Computed values

Within PW91, wurtzite InN (P63mc) (-2.25% biaxial strain in the (11-20) plane, other dimensions held) is found to have a total energy per atom referenced to zero strain of 15.11 meV/atom and a mean in-plane stress σ_∥ (positive = tensile) of -6.907 GPa.

Within PBEsol, zirconium tungsten carbide (ZrWC2) (P-6m2) ((0001) biaxial strain, ε = +1.2%) is found to have an a of 3.070 angstrom, a c-axis length of 5.752 angstrom, a calculated density of 10.57 g/cm3, an average distance from each atom to its closest neighbor of 2.243 angstrom, a minimum first-shell coordination distance d_min of Zr of 2.369 angstrom and a maximum first-shell bond length around zirconium of 2.369 angstrom.

Within PBEsol, Cu2CdMnCl6 (R3) is found to have a calculated density of 3.833 g/cm3, an average distance from each atom to its closest neighbor of 2.292 angstrom, an a of 6.426 angstrom and a mean distance between the Cu site and its first-shell neighbors of 2.557 angstrom.

Within LDA, lead(II) selenide (Pm-3m) is found to have an average Fermi velocity of 4.767 10⁵ m/s.

Within PBEsol, B1 scandium monoantimonide is found to have a N(E) within ~0.2 eV of E_F of 0.184 states/eV per atom, an average Fermi velocity of 6.847 10⁵ m/s, a ħω_p (directional average) of 3.065 eV and an orientationally averaged ρλ figure of merit of 36.72 10⁻¹⁶ Ω m².

Within PBE+U, K2Ti7Cr2O19 (C2/m) is found to have a ΔH_f of -2.97 eV per atom.

Within PBEsol, niobium chromium nitride (NbCrN2) (P4/mmm) is found to have a N(E) within ~0.2 eV of E_F of 0.452 states/eV per atom, an average Fermi velocity of 5.954 10⁵ m/s, a spin polarisation of the electronic states near the Fermi level of 2.65 % and a maximum site-projected spin moment of 2.370 μ_B.

Experimentally, BaSrTi2O6 (alloy, Pm-3m) has a smallest direct gap of 3.96 eV (film, optical transmittance). Within PBEsol, BST 50/50 (Pmm2) is found to have a calculated smallest valence-to-conduction band gap at the same k-point of 2.135 eV.

B3P2As (I-4m2) ([100] axis strained uniaxially by -1%) was studied in PBEsol (remark: without LO-TO splitting), where its top zone-centre optical mode equals 789 cm-1.

indium scandium titanium oxide (In2ScTiO6) (I4/m) (using the La2ScTiO6 cell parameters) was studied in r²SCAN (remark: doubtful: a missing or small moment may come from starting with too little spin, or none), where its N(E_F) equals 0.254 states/eV per atom.

Within PET-OMat-S (machine-learned potential), europium nickel gallium silicide (EuNi2GaSi) (I4mm) is found to have an average volume per atom of 16.6 Å³ per atom.

InGaSb2 (P3m1) (-1% biaxial strain in the (10-10) plane) was studied in LDA, where its lowest q = 0 optical phonon frequency ν_opt (minus sign if imaginary) equals 28.44 cm-1.

AlCd2InO5 (P63/mmc) was studied in PBEsol (remark: doubtful: the cell is unstable against strain in DFT), where its second-order elastic constant C11 equals 144.8 GPa, its second-order elastic constant C12 equals 182.8 GPa, its second-order elastic constant C13 equals 91.14 GPa, its second-order elastic constant C33 equals 228.9 GPa and its second-order elastic constant C44 equals 22.32 GPa.

Within LDA, MgSnGe2O7 (C2) is found to have a CBM effective mass of 0.30 mₑ.

Experimentally, ZnTe (P63mc) has a = 4.31, c = 7.09 Å (wurtzite, 298 K). Experimentally, ZnTe (zincblende, F-43m) has a density of 5.7 g/cm³. wurtzite zinc telluride (P63mc) was studied in PBEsol, where its calculated density equals 5.739 g/cm3, its average distance from each atom to its closest neighbor equals 2.626 angstrom, its a equals 4.279 angstrom, its c-axis length equals 7.043 angstrom and its mean distance between the zinc site and the 4 closest atoms equals 2.627 angstrom.

Within PBEsol, Tl4AsF (R-3m) is found to have a ΔH_f of -0.42 eV per atom.

Al2NP (R3m) was studied in PBE+D3 (remark: without LO-TO splitting), where its top zone-centre optical mode equals 639 cm-1.

Within PBE+D3(BJ), GeSi3O8 (Cmmm) is found to have a calculated smallest valence-to-conduction band gap at the same k-point of 3.803 eV.

chromium cobalt oxide (CrCoO3) (R3c) was studied in PET-OMat-S (machine-learned potential) (remark: not the ground state), where its average volume per atom equals 9.4 Å³ per atom.

Within PBEsol, HfCo6Ge4Si2 (P-6m2) ((11-20) biaxial strain, ε = -2%) is found to have a N(E) within ~0.4 eV of E_F of 0.642 states/eV per atom, a total energy per atom referenced to zero strain of 15.03 meV/atom and a mean in-plane stress σ_∥ (positive = tensile) of -9.990 GPa.

Pb4Zr2Sb2O13 (Imm2) (pressurized to 6 GPa) was studied in PET-MAD-S 1.6 (machine-learned potential), where its average volume per atom equals 14.0 Å³ per atom.

Within PBE, Y4MgZnSe8 (F-43m) (at 2 GPa) is found to have a harmonic average of the effective mass of holes over crystal directions of 0.407 mₑ.

Within HSE06, tetragonal lead titanium oxide is found to have a calculated smallest valence-to-conduction band gap at the same k-point of 3.928 eV.

Within HSE06@PBE, lead zirconium oxide (P4mm) is found to have a calculated smallest valence-to-conduction band gap at the same k-point of 3.729 eV.